1. rhombohedral AlBe3N3 (R3m, rhombohedral): HSE06 theoretical direct band gap 6.32 eV
2. orthorhombic Lu2CaO4 (Pnma, orthorhombic): HSE06 theoretical direct band gap 5.35 eV
3. half-Heusler RuNbSb (F-43m, cubic): HSE06 theoretical direct band gap 2.32 eV, theoretical band gap including spin-orbit coupling 1.00 eV
4. orthorhombic MnMgCaO4 (Pmc21, orthorhombic): r2SCAN+U theoretical direct band gap 2.02 eV
5. InGaS3 (Cmc21): HSE06 theoretical direct band gap 2.92 eV [experiment: InGaS3 (P61): band gap = 2.73 eV (imaging spectroscopic ellipsometry)]
6. rhombohedral Sn3HgLi4F18 (R-3, rhombohedral): r2SCAN+rVV10 theoretical direct band gap 3.85 eV
7. trigonal MgGdLiN2 (P3m1, trigonal): HSE06 theoretical direct band gap 3.38 eV, theoretical band gap including spin-orbit coupling 2.61 eV
8. monoclinic Mo2NbO8F (Cc, monoclinic): HSE06+D3 theoretical direct band gap 3.40 eV, theoretical band gap including spin-orbit coupling 3.36 eV, density 4.43 g cm⁻³, formation energy with respect to competing phases 67 meV atom⁻¹